Computed values

[optPBE-vdW] FePtPdCu (space group F222, orthorhombic): volume = 14.1 Å³ per atom
[HSE06] KLi2F3 (space group Immm): electron effective mass = 0.63 electron masses
[PBEsol+SOC] Sc₃VN₄ (space group Cmmm, orthorhombic): magnetic moment = 0.11 μB per atom
[SevenNet-0 (machine-learned potential)] Zr₇Cr (space group Cmmm, orthorhombic), using the Ta₇Cr cell parameters (remark: without LO-TO splitting): highest zone-center phonon = 188 cm⁻¹
[PET-OMAD-S (machine-learned potential)] half-Heusler ScPtBi: longitudinal speed of sound in a polycrystal = 3.869 km/s, transverse speed of sound in a polycrystal = 2.058 km/s, elastic Debye temperature = 243.4 K
[PBEsol] AuGeP (space group R3m, rhombohedral) (remark: without LO-TO splitting): highest zone-center phonon = 457 cm⁻¹
[HSE06] Zr₄SiC₂Sb (space group P-6m2, hexagonal): formation energy = -0.90 eV per atom
[r2SCAN] Ta₅Si (space group Cmmm, orthorhombic): density of states within about 0.2 eV of the Fermi level = 0.620 states/eV per atom, Drude plasma energy (mean over directions) = 3.757 eV, resistivity times mean free path, ρλ (mean over directions) = 15.61 10⁻¹⁶ Ω m²
[HSE06] CaAu₂In (space group P4/mmm, tetragonal) (remark: without LO-TO splitting): highest zone-center phonon = 197 cm⁻¹
[LDA] SrAgBr6 (space group P-1): theoretical band gap = 0.00 eV
[r2SCAN] In₃PSb₂ (space group P3m1, trigonal): lowest optical phonon at the zone centre (negative if imaginary) = 32.11 cm⁻¹
[PET-OMAD-S (machine-learned potential)] Si₃GeSn₂ (space group I-4m2, tetragonal), +3% equibiaxial strain in (001): volume = 25.6 Å³ per atom
[r2SCAN] W₄Ni₃ (space group P6/mmm, hexagonal): density = 16.12 g/cm³, mean distance to the nearest neighbour = 2.472 Å, lattice constant a = 4.726 Å, lattice constant c = 4.854 Å, mean distance from the W site to its first shell of neighbours = 2.809 Å
[PBEsol] Zr3TiV2C6 (space group P3m1), on the lattice of Ta3TiV2C6: density of states within about 0.4 eV of the Fermi level = 0.332 states/eV per atom
[Stillinger-Weber (force field)] wurtzite ZnS (space group P6₃mc, hexagonal), shear strain of +4.5% between the [0001] and [11-20] directions: energy relative to the unstrained cell = 2.750 meV/atom, shear stress = 1.010 GPa
[HSE06] LuZrGe4 (space group Pm): formation energy = -0.63 eV per atom
[r2SCAN+D3(BJ)] MoSSe (space group Cm, monoclinic), +0.75% equibiaxial strain in (100): theoretical band gap = 0.90 eV; vs measured: MoSSe (P3m1): band gap 1.96 eV (film, 1 layer, 13 K, scanning tunnelling spectroscopy)
[r2SCAN+SOC] CaLa₂Cd₃ (space group P4/mmm, tetragonal): volume = 29.6 Å³ per atom
[r2SCAN-L] Ti₂PdNi₃Al₂ (space group P-4m2, tetragonal): volume = 13.3 Å³ per atom
[PBEsol] Nb₄AlGeC₂ (space group P-6m2, hexagonal): phonon-limited resistivity at 300 K = 18.3 μΩ cm
[MACE-MPA-0+D3(BJ) (machine-learned potential)] In2GaAlP4 (space group Cm): highest zone-centre vibration of the computed cell = 415.7 cm⁻¹
[r2SCAN] CaCo₂SiSb (space group I4mm, tetragonal), -1.2% equibiaxial strain in (001): volume = 16.8 Å³ per atom
[r2SCAN] BaMgAu₂Al₂ (space group P-3m1, trigonal): phonon-limited resistivity at 300 K = 14.1 μΩ cm
[EV93] LiNbO3-type ZnSnO₃ (space group R3c, rhombohedral), +1% equibiaxial strain in (11-20): mean electronic relative permittivity = 4.456, long-wavelength refractive index (mean over directions) = 2.111